Simulation summary

| compound | space group | case | method | remark | result | observed |
|---|---|---|---|---|---|---|
| orthorhombic Ni₂MnO₄ | No. 74 | - | r²SCAN+U | - | cell volume per atom 10 Å^3/atom | - |
| tetragonal Co₄NiGa₅ (100) surface | No. 83 | - | r2SCAN meta-GGA | - | surface formation energy 1.8 J/m^2 | - |
| triclinic Fe₂(SO₄)₂(OH)₂·7H₂O | No. 1 | - | r²SCAN+U+rVV10 | - | largest atomic magnetic moment 4.05 μ_B; magnetisation μ0M 0.00 T; energetic preference for ferromagnetism over the lowest-lying alternative ordering -58 meV per magnetic atom | - |
| orthorhombic LiFeO₂ | No. 33 | - | r²SCAN+U | - | formation energy from the elements -1.9 eV/atom | LiFeO2 (cubic, Fm-3m): formation enthalpy = -769 kJ/mol (298 K) |
| AgSbTeS | C2/m | - | vdW-DF3-opt2 | - | calculated band-gap energy 0.6 eV | - |
| hexagonal Sc₂Hf₂Fe₅Co₃ (101̄3) surface | No. 187 | - | r2SCAN meta-GGA | - | surface formation energy 2.3 J/m^2 | - |
| orthorhombic FeReO₄ | No. 18 | - | r²SCAN+U | - | density ρ 7.96 g/cm³; DOS at the Fermi level 0.066 per eV per atom | - |
| cubic LiHfPtAl | No. 216 | pair: Al Hf | PET-MAD scaled to r²SCAN, in a cluster expansion on structures that the potential relaxed and DFT didn't | or higher | DFT-scaled disordering temperature from a machine-learning potential's cluster expansion 4000 K; complete disordering temperature (MLIP-based cluster expansion, scaled to DFT) 4000 K | - |
| CaY3Co4C4 | P-42m | - | r2SCAN meta-GGA | - | cell volume per atom 15 Å^3/atom | - |
| orthorhombic LaNbS₃ | No. 62 | - | r²SCAN+rVV10 | - | shear modulus μ 43 GPa; Young's modulus 111 GPa | - |
| hexagonal MoAl₅ | No. 182 | - | r2SCAN meta-GGA | - | density ρ 4.22 g/cm³; signed distance to the hull of all other phases (positive above) -15 meV/atom; E_coh 4.20 eV/atom; DOS at the Fermi level 0.16 per eV per atom | MoAl5 (phase not stated): density = 3.981 g/cm³ (X-ray) |
| orthorhombic NbCo₃P₂ | No. 59 | - | DFT (PBEsol) | the magnetic order is undecided | largest atomic magnetic moment 0.88 μ_B; magnetisation μ0M 0.18 T; magnitude of the spin polarization at the Fermi level 9 %; energetic preference for ferromagnetism over the lowest-lying alternative ordering 3 meV per magnetic atom | - |
| Fe2SiO3Se | Cmcm | - | r²SCAN+rVV10 | - | density ρ 4.08 g/cm³; signed distance to the hull of all other phases (positive above) 104 meV/atom; E_coh 5.44 eV/atom | - |
| trigonal Cr₂Mo₄O₉ | No. 165 | - | HSE06 hybrid DFT | - | cell volume per atom 11 Å^3/atom | - |
| tetragonal SrLa₅Ni₂N₆ (001) surface | No. 99 | - | r2SCAN meta-GGA | - | surface formation energy 0.8 J/m^2 | - |
| monoclinic MgB₂O₄ | No. 15 | - | HSE06 hybrid DFT | - | calculated band-gap energy 6.5 eV | - |
| tetragonal VFe₂Ir | No. 123 | - | r2SCAN meta-GGA | - | largest atomic magnetic moment 2.71 μ_B; magnetisation μ0M 0.84 T; magnitude of the spin polarization at the Fermi level 72 % | - |
| tetragonal Mn₂Pt₄ZnGa | No. 123 | - | r2SCAN meta-GGA | - | formation energy from the elements -0.7 eV/atom | - |
| tetragonal PbSnTe₂ | No. 123 | - | r²SCAN+rVV10 | - | cell volume per atom 33 Å^3/atom | - |
| V4MnNiIrSn | R3m | - | r2SCAN meta-GGA | - | formation energy from the elements -0.2 eV/atom | - |
| tetragonal Ag₂ZnSiS₄ | No. 82 | - | r2SCAN meta-GGA | - | bulk modulus 68 GPa | - |
| monoclinic SnTeS₄ | No. 10 | - | r²SCAN+rVV10 | - | bulk modulus 33 GPa | - |
| TaS3 | P21/m | - | r²SCAN+rVV10 | - | cell volume per atom 18 Å^3/atom | TaS3 (C2/m): volume = 19.46 Å³/atom (293 K, diffraction) |
| tetragonal Tl₂HgGeTe₄ | No. 121 | - | r²SCAN+rVV10 | - | density ρ 7.84 g/cm³; signed distance to the hull of all other phases (positive above) -15 meV/atom; E_coh 2.68 eV/atom | - |